{"formula": "MgC2 (magnesium dicarbide)", "sg": "P42/mnm", "case": "(110) in-plane biaxial strain of -0.8%", "xc": "PBEsol", "remark": "without LO-TO splitting", "highest-frequency Γ mode without LO–TO splitting [cm^-1]": 1963}
{"formula": "CdInKMgS2Se2", "sg": "C2", "xc": "r2SCAN", "calculated density [g/cc]": 3.783, "mean nearest-neighbour distance [angstrom]": 2.575, "unit-cell parameter a [angstrom]": 9.013, "lattice parameter b [angstrom]": 10.30, "lattice constant c [angstrom]": 6.587, "lattice parameter β (conventional cell) [°]": 132.6}
{"formula": "RhTi2", "sg": "I4/mmm", "xc": "revTPSS", "electronic DOS in a window of about ±0.2 eV centered on the Fermi energy [states/eV per atom]": 0.459, "mean Fermi speed [10⁵ m/s]": 4.152}
{"formula": "α-C2SiTi3", "xc": "r2SCAN+SOC", "atomic volume [Å^3/atom]": 12.0, "experiment": "volume = 12.06 Å³/atom (diffraction)"}
{"formula": "AsB4P3", "sg": "P-43m", "xc": "AM05", "empirical-model Hv [GPa]": 23.21, "polycrystalline P-wave velocity [km s⁻¹]": 10.03, "transverse elastic wave velocity in the polycrystal [km s⁻¹]": 6.495, "elastic-constant Debye temperature T_D [K]": 926.0}
{"formula": "Cu2GeZr", "sg": "P63/mmc", "xc": "HSE06", "electronic DOS in a window of about ±0.2 eV centered on the Fermi energy [states/eV per atom]": 0.098}
{"formula": "LuGe2TaO8", "sg": "I-4", "xc": "PBEsol", "shear modulus (VRH average) [GPa]": 86.26, "polycrystalline Young's modulus (Hill) [GPa]": 228.7, "elastic constant C11 [GPa]": 404.1, "elastic constant C12 [GPa]": 171.9, "elastic constant C13 [GPa]": 135.4}
{"formula": "Ca3NbO4", "sg": "P2/c", "case": "on the lattice of Ca3VO4", "xc": "HSE06", "electronic DOS in a window of about ±0.4 eV centered on the Fermi energy [states/eV per atom]": 0.118}
{"formula": "Cu4HfZr", "sg": "F-43m", "xc": "r2SCAN", "theoretical band gap [eV]": 0.00}
{"formula": "Al7As2Sb5", "sg": "R3m", "case": "+1% uniaxial strain along [11-20]", "xc": "PET-OMAD-S (machine-learned potential)", "elastic strain energy [meV per atom]": 0.654, "uniaxial stress (+ tensile, − compressive) [GPa]": 0.768}
{"formula": "CaAlGa3O7", "sg": "P1", "case": "-1% uniaxial strain along [010]", "xc": "DD-RSH-CAM", "theoretical min. direct gap [eV]": 6.981}
{"formula": "FeNi9V2", "sg": "Immm", "xc": "r2SCAN", "calculated density [g/cc]": 8.744, "mean nearest-neighbour distance [angstrom]": 2.466, "unit-cell parameter a [angstrom]": 3.489, "lattice parameter b [angstrom]": 7.099, "lattice constant c [angstrom]": 10.52, "mean interatomic distance between vanadium and its 12 nearest neighbouring atoms [angstrom]": 2.481}
{"formula": "Ag3Al6Zn", "sg": "P-3m1", "xc": "TM", "remark": "doubtful", "electronic DOS in a window of about ±0.2 eV centered on the Fermi energy [states/eV per atom]": 0.306}
{"formula": "AsClI2Mg2Zn", "sg": "Pm", "xc": "Hartree-Fock", "remark": "doubtful: it includes the strain energy of another functional's geometry", "alloy formation enthalpy from the Pm parent compounds Zn3AsClI2 and Mg3AsClI2 [meV per atom]": -40.10}
{"formula": "As2Cr3O2Sr2", "sg": "I-4m2", "case": "(001) in-plane biaxial strain of -1%", "xc": "r2SCAN", "remark": "without LO-TO splitting", "highest-frequency Γ mode without LO–TO splitting [cm^-1]": 506}
{"formula": "In (indium metal)", "sg": "I4/mmm", "case": "uniaxial strain ∥ [110]: +1.6%", "xc": "vdW-DF2", "electronic DOS in a window of about ±0.2 eV centered on the Fermi energy [states/eV per atom]": 0.665, "mean Fermi speed [10⁵ m/s]": 10.57, "free-carrier plasma energy averaged over all directions [eV]": 7.926, "product of resistivity and electron mean free path, averaged over directions [10⁻¹⁶ Ω m²]": 9.150, "experiment": "unstrained In (I4/mmm): plasma energy = 10.9 eV (unrestricted Drude plus two-Lorentz fit)"}